Calculated properties

formula  space group  system  method  remark  highest optical phonon frequency at Γ [cm⁻¹]  measured
rhombohedral graphite (carbon)  -  +2% biaxial strain in the (0001) plane  rev-vdW-DF2  without LO-TO splitting  1440  unstrained C (diamond, Fd-3m): highest zone-centre phonon 1332 cm⁻¹ (single crystal, T2g, Raman)
4H-carborundum  #186  +2.4% biaxial strain in the (0001) plane  PBE  without LO-TO splitting  874  unstrained SiC (3-layer polytype, F-43m): highest zone-centre phonon 795 cm⁻¹ (Raman)
marcasite-type iron diselenide  #58  +1% biaxial strain in the (010) plane  WC  without LO-TO splitting  312  -
Bi1 Sb1 Se2 Te1  #160  -  SevenNet-0+D3(BJ) (machine-learned potential)  without LO-TO splitting  175  highest zone-centre phonon 186.6 cm⁻¹ (5 K, polarised Raman scattering)
2H-copper(I) gallium oxide  -  -0.5% biaxial strain in the (0001) plane  PET-OMAD-S (machine-learned potential)  without LO-TO splitting  746  unstrained CuGaO2 (rhombohedral delafossite, R-3m): highest zone-centre phonon 729 cm⁻¹ (Raman spectroscopy)
Ge1 Si13  #160  -  Tersoff (force field)  without LO-TO splitting  533  -
ZrPI  P3m1  -  PET-MAD-S 1.6+D3(BJ) (machine-learned potential)  without LO-TO splitting  306  -
cubic aluminium nitride  #216  +0.75% uniaxial strain along [111]  PBE+D4  without LO-TO splitting  655  AlN (F-43m): highest zone-centre phonon 646 cm⁻¹ (film, infrared spectroscopic ellipsometry)